Computed values

## alpha-MoSi2 (I4/mmm), +2% (110) biaxial strain, out-of-plane dimension fixed
AM05 results
DOS within ~0.2 eV of EF: 0.098 states/eV per atom

## TiMo7 (P2/m), under +3.6% shear between [100] and [010]
EAM (force field) results
E_strain: 7.050 meV/atom
σ_shear: 3.942 GPa

## rutile NbO2 (P42/mnm)
DFT-PBEsol results
atomic volume: 11.6 Å^3/atom
measured: NbO2 (I41/a): volume 11.68 Å³/atom (diffraction)

## GeSi5C6 (Cm)
GLLB-SC results
direction-averaged hole mass mh (harmonic mean): 0.554 m_e

## hexagonal LaCl3, +3.6% (0001) biaxial strain, out-of-plane dimension fixed
revPBE+D3(BJ) results
E_strain: 13.45 meV/atom
half-trace of the in-plane stress tensor (compression negative): 2.094 GPa

## Ag2SnTe3 (Cc)
MACE-MPA-0 (machine-learned potential) results
atomic volume: 34.4 Å^3/atom

## Tl8C4Te2SeS (R3m), +1% biaxial strain in the (11-20) plane
DFT-PBEsol results
atomic volume: 25.3 Å^3/atom

## CdS (P63mc)
HSE06@PBE results
theoretical band gap: 1.98 eV
measured: CdS (phase not stated): band gap 2.4 eV (bulk macrocrystals)

## AgInCuSn (Pm)
DFT-PBEsol results
shortest Ag–neighbor distance in the first coordination shell: 2.667 Å
longest Ag–X distance (X = first-shell neighbor): 3.338 Å

## KLaCr2O6 (P4/mmm), at 8 GPa
DFT-PBEsol results
DOS within ~0.2 eV of EF: 0.517 states/eV per atom
spin polarization P close to the Fermi level: 95.68 %
largest local spin magnetic moment μ_spin: 1.875 Bohr magnetons

## ordered Cd0.25Hg0.25Zn0.5S (P3m1), at 4 GPa
DFT-PBE results
theoretical band gap: 0.79 eV

## ordered AlAs0.5Sb0.5 (R3m), (0001) biaxial strain, ε = +1%
HSE06@PBE results
theoretical band gap: 1.01 eV

## Au2WS4 (Ima2)
PET-MAD-S 1.6 (machine-learned potential) results
remark: doubtful: it includes the strain energy of another functional's geometry
relative energy E_rel (reference: P-42m ordering): 193.7 meV/atom

## MgLu2O4 (I4/mmm), at 4.5 GPa
DFT (LDA) results
lattice parameter along the a axis: 3.635 Å
c lattice constant: 11.23 Å
ρ_calc: 9.815 g/cm^3
average distance from each atom to its closest neighbor: 1.950 Å
shortest O–neighbor distance in the first coordination shell: 1.817 Å
longest O–X distance (X = first-shell neighbor): 2.057 Å

## simple cubic Sb
DFT (LDA) results
remark: doubtful
DOS within ~0.2 eV of EF: 0.520 states/eV per atom

## 15R-ZnS
DFT-r2SCAN results
theoretical band gap: 2.75 eV
measured: ZnS (phase not stated): band gap 3.67 eV (direct)